Simulation summary

1. monoclinic Hg8Mo3O13 in P2/c: r2SCAN+rVV10 lowest optical phonon frequency at Γ 13 cm-1, maximum phonon frequency ω_max at Γ (with NAC) 926 cm-1
2. monoclinic VO2F in Cc, (010) facet: r2SCAN ionisation energy 9.35 eV
3. hexagonal CaLaAs2 in P63/mmc: r2SCAN E_f -1.50 eV atom⁻¹
4. thortveitite-type Lu2Si2O7: r2SCAN fully quasi-harmonic mean linear thermal expansivity at room temperature computed with r2SCAN 2.0 10⁻⁶/K, absolute ratio of negative- to positive-Grüneisen mode contributions to thermal expansion at room temperature, calculated with r²SCAN 34 %, adiabatic-to-isothermal elastic relaxation strength at room temperature with the r2SCAN meta-GGA 0.73 parts per thousand [measured: linear thermal expansion coefficient = 5.4 10⁻⁶/K (polycrystal, 295 to 1523 K, dilatometry up to 1250 °C)]
5. tetragonal Rb2ZnSiTe4 in I-42m: HSE06 net spin moment 0.00 μB/atom
6. hexagonal YCu2Zn in P63/mmc, (10-13) facet: r2SCAN WF 3.59 eV
7. SrLaC4 in C2/m: r2SCAN, from the optical spectrum free-carrier plasma frequency ωp 3.64 eV
8. trigonal CdGa4ON4 in P3m1: DD-r2SCANH with spin-orbit coupling calculated energy band gap 2.28 eV
9. PbBi4Nb2O11Te in Pmc21: HSE06 calculated energy band gap 0.94 eV
10. trigonal Zn3Si4H4Br6 in P-3m1: r2SCAN+rVV10 bulk elastic modulus 24 GPa
11. KNaSb2Se4 in P2/c, (100) surface: r2SCAN+rVV10 surface formation energy 0.35 J/m2
12. TiFeIrAl in F-43m, temperature: 300, carriers: electrons, doping: 19: AMSET, without screening, in r2SCAN with spin-orbit coupling μn at room temperature from AMSET 116 cm² V⁻¹ s⁻¹, n-type Seebeck coefficient S (10¹⁹ cm⁻³, 300 K, AMSET) -459 μV K⁻¹, AMSET-calculated power factor (PF) at room temperature, maximised over electron concentration 88.1 μW/(cm K²)
13. monoclinic Ba2Fe4OS5 in P21: r2SCAN E_f -1.33 eV atom⁻¹
14. orthorhombic PdPtS2 in Pmmm, temperature: 300, mass of: Pd, mass: 195.1: Boltzmann equation in r2SCAN, with Pd's mass set to 195.1 average lattice thermal conductivity at room temperature (BTE, r2SCAN) with the atomic mass of one element changed 46.76 W/m·K, maximum directional κL at room temperature from the r2SCAN phonon Boltzmann transport equation with one element's mass modified 58.55 W/m·K, minimum over directions of the lattice thermal conductivity κl at room temperature from r2SCAN Boltzmann transport with mass substitution on one element 40.46 W/m·K, κL,max/κL,min at room temperature (r²SCAN, BTE, mass of one element modified) 1.45, r2SCAN BTE isotope-pure κph at room temperature, averaged over directions, with one element assigned a different mass 52.67 W/m·K, r²SCAN BTE mode-averaged phonon linewidth normalized by frequency at room temperature with mass substitution on one element 0.28 %
15. HfZrO4 in P-4m2: r2SCAN LTC in the direction of easiest heat flow at room temperature from the phonon Boltzmann equation at the r2SCAN level 3.90 W/m·K
16. orthorhombic HfNbO4 in Cmmm: r2SCAN+rVV10 volume 12.2 A^3/atom
17. tetragonal GdBiV2O8 in I-4m2: HSE06 calculated energy band gap 4.12 eV [measured: GdBiV2O8 (alloy, I41/amd): band gap = 2.6 eV (diffuse reflectance)]
18. Nb2BS in P63/mmc, spin-orbit: if heavy: r2SCAN phonon-limited resistivity at room temperature along the most conductive direction (r2SCAN, with any spin-orbit correction) 17.19 μΩ cm, maximum-to-minimum directional resistivity ratio from r2SCAN with any spin-orbit coupling correction 1.43, resistivity due to phonon scattering at 77 K, calculated with Ziman's formula 2.07 μΩ cm, r2SCAN phonon-limited temperature coefficient of resistivity α at room temperature with any correction for spin-orbit coupling 0.401 % per K, τ_Drude (300 K, r2SCAN, SOC-corrected where applicable) 10.5 fs, plasma frequency ωp (r²SCAN, with any spin-orbit correction) 4.95 eV
19. rhombohedral LaYZnGaGeAsO2 in R3m: r2SCAN decomposition energy ΔEd (compound minus competing phases) 77 meV per atom
20. tetragonal LaBiTh2O4 in P4/mmm: HSE06 E_f -3.25 eV atom⁻¹
21. Cs6Al4O8(O2) in Imm2: r2SCAN elastic shear modulus 10 GPa, Young modulus 27 GPa
22. tetragonal Sr2Mn2BiSbH2 in P4mm, (110) facet: r2SCAN surface formation energy 0.98 J/m2
23. hexagonal CsCdSb in P63/mmc, temperature: 300: Boltzmann equation in PET-MAD, on a structure that the potential relaxed and DFT didn't fractional contribution of the wave-like channel to κph at room temperature from the BTE using a machine-learning potential (MLP) 2.00 %, MLIP-BTE ratio of four-phonon to total scattering for heat-conducting modes at room temperature 23.0 %, MFP below which phonons contribute 50% of κ_lat at room temperature (ML potential, BTE) 19.4 nm, κ_lat (a axis, 300 K, MLIP-BTE) 2.57 W/m·K, lattice thermal conductivity κb at room temperature from BTE calculations with an ML potential 2.57 W/m·K, phonon thermal conductivity along the c axis at room temperature from the BTE with an ML potential 1.09 W/m·K
24. rhombohedral CuGe2SbTe4 in R3m: r2SCAN calculated energy band gap 0.24 eV
25. tetragonal La6MgIn in P4/mmm: r2SCAN (remark: the magnetic order is undecided) net spin moment 0.03 μB/atom
26. orthorhombic CaAu in Cmcm: r2SCAN volume 25.1 A^3/atom
27. monoclinic LiCuFeSnS4 in Pc, (110) facet: r2SCAN (remark: may be polar) surface formation energy 0.39 J/m2
28. monoclinic AsTeSe4 in C2/m, (111) facet: r2SCAN+D4 surface formation energy 0.23 J/m2
29. monoclinic AgP2 in P21/c: r2SCAN+rVV10 bulk elastic modulus 77 GPa
30. PF3 in P213: r2SCAN volume 19.6 A^3/atom
31. Zn2BeTe2Se in Cmc21: r2SCAN+rVV10 E_f -0.61 eV atom⁻¹
32. D03 Ni3Sn: r2SCAN, from the Fermi surface mean free-carrier plasma frequency ωpl 5.99 eV